Computed values

According to HSE06 hybrid DFT, PbGeSi$_{4}$N$_{8}$ (I$\bar{4}$, no. 82) has a computed minimum direct energy gap of 3.642 eV, an arithmetic mean of the Voigt and Reuss shear moduli of 117.5 GPa, a Hill Young's modulus E$_{H}$ of 301.7 GPa, an elastic constant C$_{11}$ of 347.1 GPa, an elastic constant C$_{12}$ of 178.3 GPa and an elastic constant C$_{13}$ of 185.6 GPa.
According to HSE06 hybrid DFT, ordered In$_{0.25}$Al$_{0.75}$Sb$_{0.625}$As$_{0.375}$ (P3m1, no. 156) (-1.5% biaxial strain in the (0001) plane) (remark: doubtful: the run may have ended in a false, metastable or unconverged electronic or spin state) has a computed minimum direct energy gap of 0.330 eV and a median of the optical transition energies of 4.319 eV.
At the HSE06@PBE level, CaZn$_{2}$O$_{3}$ (P3m1, no. 156) shows a computed minimum direct energy gap of 2.938 eV.
At the rMS-RPBEl level, In2Al5P6As (R3m) shows a computed minimum direct energy gap of 2.330 eV.
At the HSE06 hybrid DFT level, PbMgSeTe (Pmn21) shows a computed minimum direct energy gap of 2.011 eV and an orientationally averaged effective hole mass (harmonic average) of 0.394 m_0.
According to r2SCAN+rVV10, Pb3CdSSe3 (Imm2) (+2% uniaxial strain along [100]) has a computed minimum direct energy gap of 1.355 eV.
According to r2SCAN+D3(BJ), C$_{3}$H$_{5}$AuClN (P2$_{1}$/m, no. 11) (at 2 GPa) has a computed minimum direct energy gap of 3.597 eV.
At the HSE06 hybrid DFT level, wolframite indium niobate (+2% biaxial strain in the (001) plane) shows a computed minimum direct energy gap of 4.902 eV, an elastic strain energy of 7.604 meV/atom and a mean biaxial stress (tension positive) of 5.351 GPa.
At the M06-2X level, GeIn$_{2}$Te$_{4}$ (I$\bar{4}$, no. 82) shows a computed minimum direct energy gap of 3.702 eV.
At the LMBJ level, Ag$_{3}$AuCd$_{2}$O$_{8}$ (P$\bar{1}$, no. 2) (-3.6% biaxial strain in the (010) plane) shows a computed minimum direct energy gap of 1.547 eV.
At the DD-r2SCANH level, CdS (cadmium sulphide) (P4$_{2}$/mnm, no. 136) shows a computed minimum direct energy gap of 2.729 eV. As measured, CdS (P63mc) has a band gap of 2.42 eV.
At the HSE06 hybrid DFT level, LiBiO$_{3}$ (lithium bismuthate) (R3c, no. 161) shows a computed minimum direct energy gap of 1.952 eV. In experiments on LiBiO3 (Pccn), the optical gap is 1.63 eV (diffuse reflectance).
At the GW (G₀W₀@HSE06) level, Cs3RhCl6 (R-3) shows a computed minimum direct energy gap of 5.028 eV.
According to DFT-LDA, Si10H16O5 (P1) (at 2 GPa) has a computed minimum direct energy gap of 2.967 eV.
According to evGW0@r2SCAN, ordered Cd$_{0.4}$Zn$_{0.6}$Se$_{0.6}$Te$_{0.4}$ (R3m, no. 160) has a computed minimum direct energy gap of 1.092 eV.
According to HSE06+D3, CB$_{4}$Cl$_{6}$O (R3m, no. 160) (at 0.5 GPa) has a computed minimum direct energy gap of 5.453 eV.
At the HSE06 hybrid DFT level, ordered GeSe$_{0.75}$Te$_{0.25}$ (Pm, no. 6) shows a computed minimum direct energy gap of 1.250 eV and an orientationally averaged effective hole mass (harmonic average) of 0.374 m_0.
At the rev-vdW-DF2 level, ordered AlTe$_{0.5}$Se$_{0.5}$ (P3m1, no. 156) shows a computed minimum direct energy gap of 1.188 eV.
According to r2SCAN meta-GGA, K2PbCd2Te4 (C2/m) (-2% uniaxial strain along [100]) has a computed minimum direct energy gap of 1.869 eV.
At the DFT (PBEsol) level, Rb$_{2}$CaCl$_{2}$Br$_{2}$ (I4/mmm, no. 139) shows a computed minimum direct energy gap of 4.495 eV.
According to HSE06@PBE, hydrogen bromide phase III (+2.4% biaxial strain in the (001) plane) has a computed minimum direct energy gap of 5.940 eV.
According to HSE06 hybrid DFT, K2PbMo2O8 (R-3m) has a computed minimum direct energy gap of 4.547 eV.
At the r2SCAN meta-GGA level, TeSe$_{3}$O (P1, no. 1) shows a computed minimum direct energy gap of 1.479 eV.
At the HSE06 hybrid DFT level, Sn$_{2}$HfSiO$_{6}$ (R3, no. 146) shows a computed minimum direct energy gap of 4.176 eV.